Computed values

r2SCAN+rVV10 run on F6NbScZr2 (space group Amm2), at 6 GPa finished: volume = 13.0 Å³/atom
MACE-MPA-0 (machine-learned potential) run on Ge4Si6W5 (space group Cm), -2% biaxial strain in the (001) plane finished: volume = 13.8 Å³/atom
SevenNet-0 (machine-learned potential) run on Ag2BaSe2 (space group I4/mmm), +2% biaxial strain in the (001) plane finished: volume = 25.9 Å³/atom
PW91 run on cubic aluminum nitride (space group F-43m), +2.4% uniaxial strain along [111] finished: volume = 10.9 Å³/atom; vs experiment: unstrained AlN (P63mc): volume 10.43 Å³/atom (diffraction)
PET-OMat-S (machine-learned potential) run on Pb2SSe (space group P3m1) finished: volume = 35.2 Å³/atom
r2SCAN meta-GGA run on Ti2PtPdSi4 (space group Pm), -2% uniaxial strain along [010] finished: volume = 14.7 Å³/atom
DFT (PBEsol) run on Co3Pt2Ni3 (space group P-4m2), -1% biaxial strain in the (001) plane finished: volume = 11.6 Å³/atom
PET-OMat-S+D3(BJ) (machine-learned potential) run on GeTi3O8 (space group P312), -4.5% uniaxial strain along [0001] finished: volume = 22.1 Å³/atom
PET-OMat-S (machine-learned potential) run on Al3B8Mg (space group Fmmm) finished: volume = 8.7 Å³/atom
PBE+D3(BJ) run on zincblende gallium antimonide (space group F-43m), at 4 GPa finished: volume = 27.2 Å³/atom
DFT (PBEsol) run on Ni5Ge3 (space group C2/c), at 10 GPa finished: volume = 11.4 Å³/atom
DFT (PBE) run on HfSi4TiZr2 (space group Pm), +2% uniaxial strain along [001] finished: volume = 17.1 Å³/atom
MACE-MPA-0 (machine-learned potential) run on scandium tantalate (space group C2/m) finished: volume = 14.0 Å³/atom
DFT (PBEsol) run on Mo4Si8Ti3Zr (space group C2), -2.25% uniaxial strain along [100] finished: volume = 14.9 Å³/atom
PBE+D3(BJ) run on In5Sb4Bi (space group R3m), +2.4% biaxial strain in the (0001) plane finished: volume = 37.2 Å³/atom
DFT (PBEsol) run on CInV2 (space group P63/mmc) finished: volume = 12.9 Å³/atom